DFT results

## barium trisulfide (Aea2)
HSE06 results
computed band gap: 2.24 eV
experiment: BaS3 (P-421m): band gap = 2.51 eV (nanostructure, diffuse reflectance)

## Ca5Si2Bi (Fmmm), neutral point defect V(Ca) (9-fold site), 32-atom cell
PBEsol results
density of states within about 0.4 eV of the Fermi energy: 0.323 states/eV per atom

## barium magnesium fluoride (Cmc21), point defect Cu(Mg), 1 in 4
r2SCANh results
computed largest energy gap near the Fermi level: 3.503 eV
computed E_gap (HOMO-LUMO): 3.503 eV
total spin moment per cell: 1 Bohr magnetons
largest local magnetic moment (spin contribution): 0.824 Bohr magnetons
experiment: undoped BaMgF4 (Cmc21): optical gap = 9.5 eV (absorption onset from transmission and excitation spectra)

## Cu5Al (P-62m)
vdW-DF3-opt2 results
remark: doubtful: it includes the strain energy of another functional's geometry
formation enthalpy: -0.13 eV/atom

## CaPb2Br6, point defect Te(Br) (next to 3 Pb) in a sheet, 1 in 18
PBEsol results
remark: doubtful
ionisation energy: 6.37 eV

## NaRhF6 (Fm-3m), point defect O(F), 16.7% O
v2-sregTM results
degree of spin polarisation around E_F: 30.95 %
total spin moment per cell: 2.999 Bohr magnetons
largest local magnetic moment (spin contribution): 1.313 Bohr magnetons

## RbHgSbSe3(001) surface (P21/c), 12.6 Å film
PBEsol results
ionisation energy: 4.20 eV

## AlSiO3 (P-31m)
LAK results
formation enthalpy: -2.78 eV/atom

## Cs2K4IBr5 (Cmmm)
r2SCAN results
modulus of rigidity (Hill average): 6.32 GPa
Hill-averaged Young's modulus: 16.29 GPa
excess enthalpy over a mechanical mixture of I4/mmm CsK2Br3 and I4/mmm CsK2I3: 20.70 meV atom⁻¹
Voigt-Reuss-Hill Poisson ratio ν_VRH: 0.289
aggregate compressional wave velocity V_P: 2.651 km/s
S-wave velocity of the polycrystalline material: 1.444 km/s

## anatase titanium dioxide, neutral point defect V(Ti), 30-atom cell
r2SCAN results
remark: doubtful
largest local magnetic moment (spin contribution): 0.735 Bohr magnetons

## PtSnMoS6 (P312), sheet, 2 layers
LDA results
CBM depth below vacuum: 5.68 eV

## TiWPt2Si4 (P2/m)
r2SCAN results
atomic volume: 14.8 Å³ per atom

## Ti2Ta2NbRu5 (P4/mmm)
r2SCAN results
density of states within about 0.4 eV of the Fermi energy: 0.540 states/eV per atom

## In3AlN2As2 (Cm), (010) surface, 3.6 Å film
r2SCAN+rVV10 results
CBM depth below vacuum: 3.71 eV

## AgNCO (P21/m), point defect Cr(Ag), 1 in 8
r2SCAN results
total spin moment per cell: 5 Bohr magnetons
largest local magnetic moment (spin contribution): 3.638 Bohr magnetons

## Sn3Ge4(001) surface (C2/m), 12.8 Å film, hydrogen-capped
r2SCAN results
computed band gap: 0.64 eV